DFT results

With r2SCAN, we obtain for CaF2-type nickel disilicide (+1% uniaxial deformation along [110]) a computed band-gap energy of 0.00 eV. Calculations on cubic inverse perovskite Ca$_3$GeO (+0.75% uniaxial deformation along [001]) with HSE06 yield a computed band-gap energy of 0.47 eV. Experimentally, unstrained Ca3GeO (Imma) has a band gap of 0.8 eV (powder, diffuse reflectance). Calculations on YLF (P4/mmm) with CAM-B3LYP yield a computed band-gap energy of 12.53 eV. Measurements on LiYF4 (scheelite, I41/a) find a band gap of 10.0 eV. With HSE06, we obtain for YScN2 (R3m) a computed band-gap energy of 0.91 eV. Calculations on cubic cadmium sulfide (F$\bar{4}$3m) (+1% isotropic strain within the (111) plane) with TASK yield a computed band-gap energy of 2.48 eV. Experimentally, unstrained CdS (sphalerite, F-43m) has a band gap of 2.42 eV (298 K). With SCAN, we obtain for TaMnFeSn (F-43m) a computed band-gap energy of 0.67 eV. With r²SCAN+D4, we obtain for InGaBi$_2$S$_2$ (indium gallium bismuth sulfide) (Cm) (+2.25% shear deformation between [001] and [010]) a computed band-gap energy of 0.64 eV. With DD-RSH-CAM, we obtain for Zn2GeSiN4 (I-42m) (-3% uniaxial strain along [001]) a computed band-gap energy of 3.86 eV.